Simulation summary

Q: What does r2SCAN meta-GGA give for trigonal Ga<sub>2</sub>InAsSb<sub>2</sub> in P3m1, No. 156 ((10-10)-plane biaxial strain: -3%)?
A: The mean atomic volume is 27.8 Å^3/atom.

Q: What does DFT (PBEsol) give for trigonal Al<sub>2</sub>RhNi in P3m1, No. 156 (remark: doubtful)?
A: The phonon-limited basal-plane resistivity at 300 K is 12.63 μΩ·cm and the electron-phonon coupling parameter is 0.339.

Task: estimate the GFN1-xTB (tight binding) result for white tin (tin) (+1.5% uniaxial deformation along [110]).
Answer: mean atomic volume 22.3 Å^3/atom
Experiment gives unstrained Sn (I41/amd) a volume of 27.05 Å³/atom (diffraction).

Task: estimate the DFT (PBEsol) result for MgCd3Se3S in R3m (remark: doubtful).
Answer: ε(0) 9.7

Q: What does DFT (PBEsol) give for hexagonal MgBaCO<sub>3</sub>F<sub>2</sub> in P6<sub>3</sub>/m, No. 176?
A: The arithmetic mean of the Voigt and Reuss shear moduli is 33.10 GPa, the Young's modulus (Voigt–Reuss–Hill average) is 85.19 GPa, the elastic tensor component C<sub>11</sub> is 127.9 GPa, the elastic tensor component C<sub>12</sub> is 72.30 GPa and the elastic tensor component C<sub>13</sub> is 35.04 GPa.

Task: estimate the rSCAN result for ZrAuGa in F-43m.
Answer: E<sub>f</sub> -0.64 eV/atom

Task: estimate the DFT (PBEsol) result for trigonal V<sub>3</sub>Ta<sub>2</sub>TiN<sub>6</sub> in P3m1, No. 156.
Answer: mean atomic volume 9.4 Å^3/atom

Task: estimate the SevenNet-l3i5 (machine-learned potential) result for Cd5S3Se2 in I-4m2 (+2% uniaxial strain along [001], other dimensions held) (remark: without LO-TO splitting).
Answer: highest Γ-point phonon frequency 254 cm⁻¹

Q: What does r2SCAN+D3(BJ) give for tetragonal lutetium niobate (LuNbO<sub>4</sub>) in P4/nbm, No. 125?
A: The maximum zone-centre vibrational frequency of the computational cell is 790.6 cm⁻¹.

Task: estimate the r2SCAN meta-GGA result for cubic calcium hexafluoroplumbate (CaPbF<sub>6</sub>) in Fm-3m, No. 225.
Answer: a-axis length 8.622 angstrom, mass per unit volume 3.744 g/cm3, average nearest-neighbor distance ⟨d<sub>NN</sub>⟩ 2.089 angstrom, minimum first-shell distance around F 2.067 angstrom and longest center-to-vertex distance in the F coordination polyhedron 2.244 angstrom
Experimentally, it has a = 8.476 Å (diffraction).

Task: estimate the DFT (PBEsol) result for triclinic K<sub>2</sub>Se<sub>2</sub>P<sub>2</sub>TeS in P1, No. 1.
Answer: compression modulus 9 GPa

Q: What does DFT (PBEsol) give for hexagonal AlNb<sub>4</sub>C<sub>2</sub>P in P-6m2, No. 187?
A: The density of states within about 0.2 eV of the Fermi energy is 0.368 states/eV per atom, the arithmetic mean of the Voigt and Reuss shear moduli is 129.9 GPa, the Young's modulus (Voigt–Reuss–Hill average) is 321.2 GPa, the elastic tensor component C<sub>11</sub> is 351.9 GPa, the elastic tensor component C<sub>12</sub> is 98.42 GPa and the elastic tensor component C<sub>13</sub> is 152.9 GPa.

Q: What does DFT-LDA give for Ti3In in I4/mmm (remark: doubtful: it includes the strain energy of another functional's geometry)?
A: The E<sub>f</sub> is -0.16 eV/atom.

Task: estimate the PBEsol+D3(BJ) result for monoclinic iodyl fluoride (IO<sub>2</sub>F) in Cc, No. 9 ((010)-plane biaxial strain: +3%) (remark: doubtful: it relaxed to a cell whose proportions differ from the given one's by over 8%; without LO-TO splitting).
Answer: highest Γ-point phonon frequency 781 cm⁻¹

Task: estimate the WC result for monoclinic Ni<sub>4</sub>PdCo in P2/m, No. 10.
Answer: density of states within about 0.4 eV of the Fermi energy 1.420 states/eV per atom, spin polarization around the Fermi energy -70.16 % and highest spin magnetic moment among all atomic sites 1.861 μB

Q: What does DD-PBE0 give for LiScSeTe in P3m1?
A: The calculated electronic band gap is 1.72 eV.

Task: estimate the DFT (PBEsol) result for orthorhombic zirconium diselenide (ZrSe<sub>2</sub>) in Pnma, No. 62 (remark: without LO-TO splitting).
Answer: highest Γ-point phonon frequency 256 cm⁻¹

Q: What does PET-OMAD-S+D3(BJ) (machine-learned potential) give for rhombohedral IrAuS<sub>2</sub> in R-3m, No. 166?
A: The E<sub>f</sub> is -0.37 eV/atom.

Q: What does r2SCAN meta-GGA give for monoclinic strontium gallate (SrGa<sub>2</sub>O<sub>4</sub>) in P2<sub>1</sub>/m, No. 11 (remark: doubtful)?
A: The harmonic average of the effective mass of holes over crystal directions is 1.584 m0.

Task: estimate the r2SCAN meta-GGA result for tetragonal Au<sub>2</sub>Nb<sub>3</sub> in I4/mmm, No. 139 (-1.5% uniaxial deformation along [100]) (remark: without LO-TO splitting).
Answer: highest Γ-point phonon frequency 247 cm⁻¹

Task: estimate the DFT (PBEsol) result for hexagonal NbZr<sub>2</sub>C in P-6m2, No. 187 (remark: without LO-TO splitting).
Answer: highest Γ-point phonon frequency 597 cm⁻¹

Q: What does DSH give for orthorhombic Be<sub>2</sub>C<sub>3</sub> in Pnnm, No. 58 (uniaxial strain ∥ [010]: +3.6%, transverse dimensions constant)?
A: The calculated electronic band gap is 1.91 eV.

Q: What does DFT (PBEsol) give for tetragonal Li<sub>2</sub>AgAsS<sub>4</sub> in I-42m, No. 121?
A: The electron effective mass m* is 0.49 m0.

Q: What does mTASK give for Na2MgZrSe4 in P2/m (+0.5% biaxial strain in the (010) plane)?
A: The calculated minimum direct band gap is 1.684 eV.